Computed values

TlPt2Se3 (space group P-3m1); vdW-DF-cx; net spin moment 0.00 Bohr magnetons per atom
Nb3Cl7 (space group Cm); r2SCAN+rVV10; cell volume per atom 23.9 Å^3/atom [experiment: Nb3Cl7 (Cmce): volume 22.77 Å³/atom (diffraction)]